First-principles data

At the r2SCAN meta-GGA level, Al1 Ca2 O6 V1 (R-3, No. 148) shows an atomic volume of 10 Å³/atom.
According to r2SCAN0, elpasolite Rb2NaScF6 has an atomic volume of 16 Å³/atom.
According to GGA-PBE, Cl1 O4 Rb1 (F-43m, No. 216) has an atomic volume of 20 Å³/atom. Experiment gives it a volume of 18.65 Å³/atom (diffraction).
At the r2SCAN+rVV10 level, BaRuSi (P4/nmm) shows an atomic volume of 29 Å³/atom.
At the r2SCAN meta-GGA level, Mg3 O7 Ti2 (P-1, No. 2) shows an atomic volume of 11 Å³/atom.
According to r2SCAN+U+rVV10, Ba3 Cr2 O9 W1 (R-3m, No. 166) has an atomic volume of 14 Å³/atom.
According to GGA-PBE, B6 O11 P2 (C2, No. 5) has an atomic volume of 22 Å³/atom.
At the r2SCAN+rVV10 level, K2 Se5 Sn2 (C2/c, No. 15) shows an atomic volume of 30 Å³/atom.
At the r2SCAN+rVV10 level, K1 O2 Sm1 (R-3m, No. 166) shows an atomic volume of 17 Å³/atom.
At the r2SCAN+U level, TlNb2MoF6 (R-3m) shows an atomic volume of 16 Å³/atom.
According to r2SCAN meta-GGA, N5 Y1 Zr3 (Cm, No. 8) has an atomic volume of 15 Å³/atom.
According to r2SCAN meta-GGA, norsethite BaMg(CO3)2 (R-3c, No. 167) (spin polarisation off) has an atomic volume of 12 Å³/atom. In experiments on BaMg(CO3)2 (R32), the volume is 12.21 Å³/atom (diffraction).